DFT results

crystal & symmetry & method & average volume per atom [Å³ per atom] & experiment \\
\hline
strontium magnesium niobate (Sr3MgNb2O9) & No. 164 & DFT-r2SCAN & 12.8 & - \\
MgInCr4Se8 & No. 216 & DFT-r2SCAN & 22.6 & - \\
HfNi4As2 & No. 136 & DFT-r2SCAN & 13.0 & - \\
Ca2ScMoO6 & P21/c & r²SCAN+U & 12.1 & - \\
CaAg2F8 & No. 124 & DFT-r2SCAN & 15.0 & - \\
BiAl2Se4 & No. 126 & r²SCAN+rVV10 & 27.0 & - \\
PbSb2Te4 & No. 166 & r²SCAN+rVV10 & 33.2 & - \\
scandium zirconate (Sc4Zr3O12) & No. 1 & DFT-r2SCAN & 11.7 & - \\
AgHg2BS4 & Pmn21 & DFT-r2SCAN & 20.8 & - \\
rubidium aluminate (RbAlO2) & No. 227 & DFT-r2SCAN & 16.1 & volume = 15.47 Å³/atom (diffraction) \\
BaCuP & No. 187 & DFT-r2SCAN & 23.2 & - \\
LiGe2N3 & No. 36 & DFT-r2SCAN & 11.1 & - \\
CuHg2GaSe4 & No. 121 & r²SCAN+rVV10 & 25.0 & - \\
CuTiO3 & P-1 & DFT-r2SCAN & 10.5 & - \\
CaNbO4 & No. 2 & DFT-r2SCAN & 14.1 & - \\
LiTlHPO3 & C2 & r²SCAN+rVV10 & 13.5 & volume = 13.84 Å³/atom (diffraction) \\